PBE0@PBE gives the hafnium tin oxide HfSnO4 (P-3m1) a calculated widest gap near the Fermi level of 4.410 eV and a calculated gap between filled and empty levels of 4.410 eV. LAK gives a neutral copper interstitial in hafnium tin oxide Hf3SnO8 (P-43m) (24-atom cell) a calculated widest gap near the Fermi level of 1.226 eV and a calculated gap between filled and empty levels of 0.000 eV. r2SCAN+rVV10 gives SiC (Cmc21) (under -1% of biaxial strain in the (10-10) plane) a calculated widest gap near the Fermi level of 2.530 eV and a calculated gap between filled and empty levels of 2.530 eV. Experiment gives unstrained SiC (α, P63mc) a band gap of 3.03 eV (0 K, indirect). HSE06@PBE gives a neutral sulfur vacancy (site 1 of 2) in Pb5S3Se2 (C2/m) (30-atom cell) a calculated widest gap near the Fermi level of 0.514 eV and a calculated gap between filled and empty levels of 0.514 eV. DFT-r2SCAN predicts that the magnesium cadmium zinc oxide MgCd2ZnO4 (Pm) has a calculated widest gap near the Fermi level of 0.942 eV and a calculated gap between filled and empty levels of 0.942 eV. PBE0 predicts that bismuth incorporated on the tellurium sublattice in wurtzite zinc telluride (P6_3mc) (1 in 18) has a calculated widest gap near the Fermi level of 1.585 eV, a calculated gap between filled and empty levels of 0.797 eV and a largest spin moment on one atom of 0.285 μB. In experiments on ZnTe (P63mc), the band gap is 2.3 eV (nanostructure, micro-photoluminescence of single nanowires at room temperature). PBE+D3(BJ) gives spinel zinc indate a calculated widest gap near the Fermi level of 1.127 eV and a calculated gap between filled and empty levels of 1.127 eV. DFT-r2SCAN gives phosphorus incorporated on the oxygen sublattice (next to 5 Ca and 1 Cd) in calcium cadmium oxide Ca3CdO4 (Cmmm) (1 in 16) a calculated widest gap near the Fermi level of 1.727 eV and a calculated gap between filled and empty levels of 0.000 eV.